GGA-PBE predicts that 10H-carborundum [P3m1, no. 156] (+1% [1-100] uniaxial strain) has a volume of 10.6 A^3/atom. In experiments on unstrained SiC (P3m1), the volume is 10.34 Å³/atom (diffraction).
GGA-PBEsol predicts that FeCoB2 [P21/m] (+3% uniaxial strain along [001]) has a maximum distance from Co to its first-shell neighbors of 2.132 Å and a mean lateral strain ε_lat of -0.959 %.
vdW-DF2 gives Al2InYN4 [Cm, no. 8] a directionally averaged hole effective mass (harmonic mean) of 0.709 mₑ.
PBE+D2 gives NiAsSe3 [C2/m, no. 12] (ε_biax = -3.6% in the (001) plane) a density of states within about 0.2 eV of the Fermi energy of 0.619 states/eV per atom.
GGA-PBE predicts that NiCoRuSi6 [P3m1, no. 156] (-1% [11-20] uniaxial strain) has a mean lateral strain ε_lat of 0.365 %.
MS2 gives antifluorite dimagnesium silicide (same cell size and shape as Mg2Ge) a lowest zone-centre optic mode frequency (negative when imaginary) of 254.1 cm-1.
PET-OMAD-S (machine-learned potential) gives BaSrHf2O6 [Pmm2] (+1.2% uniaxial strain along [001]) a volume of 14.1 A^3/atom.
r²SCAN predicts that cubic tungstia (ε_biax = +1.6% in the (110) plane) has a volume of 14.1 A^3/atom. As measured, unstrained WO3 (P21/c) has a volume of 13.24 Å³/atom (diffraction).